Simulation summary

crystal; space group; functional; result; observed
cesium auride; Fm-3m, no. 225; r2SCAN, averaged at 300 K; mean hole mass 0.85 mₑ; -
thortveitite-type calcium pyroarsenate; -; r2SCAN, averaged at 300 K; mean hole mass 3.35 mₑ; -
magnesium germanium nitride; I-42d, no. 122; a calculation of effective masses (r2SCAN on HSE06's structure, without spin-orbit coupling); "mean hole mass 1.16 mₑ; density-of-states mass of the electrons 0.25 mₑ; electron mass in the lightest direction 0.24 mₑ; electron mass in the heaviest direction 0.27 mₑ; electrons' distance to the next band at their edge 0.71 eV; density-of-states mass of the holes 1.32 mₑ"; -
hexagonal zinc indium sulfide; P3m1, no. 156; r2SCAN+rVV10, averaged at 300 K; mean hole mass 0.83 mₑ; -
SnGeO3; R-3, no. 148; r2SCAN, averaged at 300 K; mean hole mass 0.59 mₑ; -
Ag3KSe2; C2/m, no. 12; r2SCAN+rVV10, averaged at 300 K; mean hole mass 0.75 mₑ; -
lithium scandate; I4_1/amd, no. 141; a calculation of effective masses (r2SCAN on HSE06's structure, without spin-orbit coupling); "mean hole mass 1.55 mₑ; density-of-states mass of the electrons 0.89 mₑ; electron mass in the lightest direction 0.56 mₑ; electron mass in the heaviest direction 2.33 mₑ; electrons' distance to the next band at their edge 1.22 eV; density-of-states mass of the holes 5.56 mₑ"; -
tritin tetroxide; C2/m, no. 12; r2SCAN, averaged at 300 K; mean hole mass 0.75 mₑ; -
wurtzite ZnSe; P63mc; a calculation of effective masses (r2SCAN on HSE06's structure, without spin-orbit coupling); "mean hole mass 1.00 mₑ; density-of-states mass of the electrons 0.13 mₑ; electron mass in the lightest direction 0.12 mₑ; electron mass in the heaviest direction 0.14 mₑ; electrons' distance to the next band at their edge 0.96 eV; density-of-states mass of the holes 1.57 mₑ"; "ZnSe (F-43m): electron mass 0.13 m_e; ZnSe (zincblende, F-43m): hole mass 0.6 m_e"
silver aluminum telluride; P-4m2, no. 115; r2SCAN+rVV10, averaged at 300 K; mean hole mass 0.57 mₑ; -
tellurium dioxide; P2_1/c, no. 14; r2SCAN, averaged at 300 K; mean hole mass 1.24 mₑ; -
BN; R3m; a calculation of effective masses (r2SCAN on HSE06's structure, without spin-orbit coupling); "mean hole mass 0.98 mₑ; density-of-states mass of the electrons 0.65 mₑ; electron mass in the lightest direction 0.35 mₑ; electron mass in the heaviest direction 0.89 mₑ; electrons' distance to the next band at their edge 5.00 eV; density-of-states mass of the holes 5.77 mₑ"; -
CaSb2O4; C2/m; r2SCAN+rVV10, averaged at 300 K; mean hole mass 1.41 mₑ; -
Cu2Ca3LiAs3; Amm2, no. 38; r2SCAN, averaged at 300 K; mean hole mass 0.25 mₑ; -
Ga3AsS3; Pc; r2SCAN, averaged at 300 K; mean hole mass 1.29 mₑ; -
Ge3Ir2Se3; R-3, no. 148; r2SCAN+rVV10, averaged at 300 K; mean hole mass 0.09 mₑ; -